| Compound | Space group | Case | Functional | Remark | Result | measured |
|---|---|---|---|---|---|---|
| AlZnBaSi2 | I-4m2 | neutral silicon vacancy defect, periodic cell with 25 atoms | hybrid DFT (HSE06) | - | density of states within about 0.4 eV of the Fermi energy 0.294 states/eV per atom | - |
| Cu5Au | P-62m | neutral copper vacancy defect (next to 2 Au and 10 Cu), Cu-rich case, periodic cell with 36 atoms | optB88-vdW | doubtful: it includes the strain energy of another functional's geometry | ΔEf 0.56 eV | - |
| Sc2AgGa | P4/mmm | neutral Ag-on-Sc antisite, 32-atom cell | DFT (r2SCAN) | - | avg. 1NN radial relaxation around the defect (+ outward, − inward) -0.030 Å; displacement d_max of the most displaced host atom 0.153 Å | - |
| Al2PtRh | Cmmm | neutral rhodium vacancy defect, 32-atom supercell, elemental reference states | PET-MAD-S 1.6 (machine-learned potential) | - | ΔEf 1.91 eV | - |
| Cd2HfTiO6 | R3 | - | DFT (PBEsol) | - | cell volume per atom 12.4 Å³/atom | - |
| K2NaTiOF5 | I4mm | (100) surface, 8.8 Å film | hybrid DFT (HSE06) | - | calculated minimum vertical band gap 5.919 eV | - |
| Bi2InS4I | C2/m | (010) surface, 7.9 Å film | HISS+SOC | - | calculated minimum vertical band gap 2.711 eV | - |
| ordered Hf0.25Zr0.75S2 | P2/m | isolated sheet, 1 layer thick | DFT (PBEsol) | doubtful: it includes the strain energy of another functional's geometry | enthalpy of formation -1.65 eV atom⁻¹ | - |
| MnO2 | I4/m | (110) surface, 6.9 Å film | hybrid DFT (HSE06) | not the ground state | surface energy 0.89 J m⁻² | - |
| PtNi2 | C2/m | (100) surface, 15.4 Å film | DFT-LDA | - | net spin moment 0.58 μ_B/atom | - |
| Pt4TiSe8Te2 | P3m1 | neutral titanium on the platinum site (site 4 of 4), periodic cell with 45 atoms | HSE06+D3(BJ) | - | total spin moment per cell 0.119 μ_B; highest spin moment of any atom 0.046 μ_B | - |
| (1 0 0) AgPd2Ti2 surface | P4/mbm | slab thickness = 14.8 Å | DFT (r2SCAN) | - | nearest-neighbor distance averaged over all atoms 2.645 Å; z_max − z_min of the slab's atomic positions 13.23 Å; shortest nearest-neighbor distance 2.548 Å | - |
| PbSi2Ge2O9 | Ama2 | - | MACE-MPA-0 (machine-learned potential) | - | cell volume per atom 13.3 Å³/atom | - |
| WSi4C5 | R3m | silicon-site tin (site 4 of 4), 1 of 16 replaced | DFT (r2SCAN) | doubtful: the cells may differ in a second way, such as a distortion that only some of them made, so their differences needn't come from the stated change | substitution energy 2.94 eV | - |
| W2Ag2O7 | P-1 | tungsten-site molybdenum (5-fold site), 1 of 8 replaced | PET-OMAD-S (machine-learned potential) | - | substitution energy 0.62 eV | - |
| TiTaNbIr | F-43m | neutral Nb-on-Ta antisite, 32-atom cell, from the pure elements | DFT (r2SCAN) | - | ΔEf 0.10 eV | - |
| Pb3SnPd8 | Pm | - | DFT (PBEsol) | - | enthalpy of formation -0.32 eV atom⁻¹ | - |
| CrMoNbTa | F-43m | molybdenum-site vanadium, 1 of 8 replaced | DFT (r2SCAN) | - | density of states within about 0.4 eV of the Fermi energy 0.971 states/eV per atom | - |
| SnSe5 | C2/m | tin-site lead, 1 of 6 replaced | vdW-DF2 | doubtful: it includes the strain energy of another functional's geometry | substitution energy 0.64 eV | - |
| zircon-type ZrSiO4 | - | - | SCAN | - | calculated energy band gap 5.24 eV | band gap = 6.5 eV (body-centred tetragonal, approximate) |
| AlGa2NP2 | Cm | neutral gallium on the aluminum site (next to 1 N), periodic cell with 36 atoms | DFT (r2SCAN) | - | avg. 1NN radial relaxation around the defect (+ outward, − inward) 0.015 Å; displacement d_max of the most displaced host atom 0.031 Å | - |
| FeCuSb | - | film with its surfaces parallel to the (11-20) planes, approx. thickness 8 Å, Pd instead of the outermost Cu | DFT (PBEsol) | - | workfunction 4.55 eV | - |
| TaYN2O | Pmc21 | - | hybrid DFT (HSE06) | - | calculated largest energy gap near the Fermi level 2.401 eV; calculated E_gap (HOMO-LUMO) 2.401 eV | TaYN2O (alloy, Pnma): band gap = 2.1 eV (diffuse reflectance) |
| NiCo2TiSi5 | P3m1 | neutral nickel on the cobalt site (next to 5 Si and 3 Ti), periodic cell with 36 atoms | DFT (r2SCAN) | - | avg. 1NN radial relaxation around the defect (+ outward, − inward) 0.020 Å; displacement d_max of the most displaced host atom 0.031 Å | - |
| GaNiFe2 | P4/mmm | - | PBEsol+DMFT | - | max. long-lived d moment (PM state) 1.847 μ_B; instantaneous d-shell moment (maximum over sites) 2.352 μ_B | - |
| GaInO3 II | - | indium-site mercury, 1 of 8 replaced | DFT (r2SCAN) | - | total spin moment per cell 1 μ_B; highest spin moment of any atom 0.197 μ_B | - |
| B3N2P | C222 | - | N12-SX | - | calculated largest energy gap near the Fermi level 2.431 eV; calculated E_gap (HOMO-LUMO) 2.431 eV | - |
| V2Se | P4/nmm | isolated sheet, 3L | rVV10 | - | cleaving energy 0.57 J m⁻² | - |
| CrIr | Cmmm | (100) surface, 11.4 Å film | DFT (PBEsol) | - | net spin moment 0.08 μ_B/atom | - |
| Zn2CdMg2Se5 | R3m | - | hybrid DFT (HSE06) | - | calculated minimum vertical band gap 2.152 eV | - |
| (10-10) Al2CuRu3 surface | P-3m1 | slab thickness = 10.9 Å | hybrid DFT (HSE06) | - | calculated energy band gap 0.00 eV | - |
| Au2CaSr3O4Cl2 | Pm | - | DD-RSH-CAM | - | calculated energy band gap 5.37 eV | - |